Calculated properties

* CdCr2S4 thiospinel: revTPSS (remark: doubtful: it includes the strain energy of another functional's geometry) formation energy -0.71 eV per atom
* tetragonal Mn2Sb [No. 129]: DFT-PBEsol (remark: not the ground state) net magnetic moment 1.81 μB per atom [experimental value: saturation moment per atom 0.627 μB (0 K, absolute saturation)]
* tetragonal SrCaMoO4 [No. 107]: DFT-PBE volume 13.8 Å³ per atom
* orthorhombic InGaAsSb [No. 25], on the lattice of InGaPSb: DFT-PBEsol mean distance to the nearest neighbour 2.532 Å, mean distance from the As site to its 4 nearest neighbours 2.534 Å
* Zr2AlC MAX phase [P63/mmc], +1% uniaxial strain along [0001]: WC density of states within about 0.2 eV of the Fermi level 0.346 states/eV per atom
* tetragonal Sc2AlN3 [No. 139]: SevenNet-l3i5 (machine-learned potential) elastic constant C44 157.2 GPa, Poisson's ratio (Hill average) 0.237, longitudinal speed of sound in a polycrystal 9.809 km/s, transverse speed of sound in a polycrystal 5.758 km/s, elastic Debye temperature 863.4 K
* La2TiFeO6 [P4/mmm]: DFT-PBE density of states within about 0.2 eV of the Fermi level 0.331 states/eV per atom, spin polarisation near the Fermi level -38.70 %, largest spin moment on one atom 2.779 μB
* ZnSiO3 [Cm]: MACE-MPA-0 (machine-learned potential) (remark: doubtful: it relaxed to a cell whose proportions differ from the given one's by over 8%) shear modulus (Hill average) 29.12 GPa, Young's modulus (Hill average) 77.93 GPa, Poisson's ratio (Hill average) 0.338, longitudinal speed of sound in a polycrystal 5.305 km/s, transverse speed of sound in a polycrystal 2.624 km/s, elastic Debye temperature 393.1 K
* LiPd [P-6m2], +3% biaxial strain in the (10-10) plane: PET-OMAD-S (machine-learned potential) volume 14.0 Å³ per atom [experimental value: unstrained LiPd (P-6m2): volume 13.85 Å³/atom (diffraction)]
* wurtzite SiGe: GFN1-xTB (tight binding) (remark: without LO-TO splitting) highest zone-center phonon frequency 333 cm⁻¹ [experimental value: Si0.5Ge0.5 (diamond-type random alloy, Fd-3m): highest zone-centre phonon 490 cm⁻¹ (film, 300 K, Raman scattering)]
* tetragonal HfTa2Nb2N5 [No. 107]: SevenNet-0 (machine-learned potential) elastic constant C44 70.46 GPa
* monoclinic RuCoNi [No. 11], +1.5% biaxial strain in the (100) plane: DFT-PBEsol volume 11.7 Å³ per atom
* orthorhombic Cu2Al3 [No. 71], +0.8% uniaxial strain along [100]: PBE+D3(BJ) calculated band gap 0.00 eV
* tetragonal BaCaTi2O6 [No. 121], on the lattice of SrCaTi2O6: SevenNet-0 (machine-learned potential) (remark: without LO-TO splitting) highest zone-center phonon frequency 798 cm⁻¹
* monoclinic Al3InN4 [No. 8]: DFT-PBEsol (remark: doubtful) hole mass (harmonic mean over directions) 0.811 m_e
* orthorhombic NaLiCr2F8 [No. 71]: r2SCAN+rVV10 largest spin moment on one atom 2.361 μB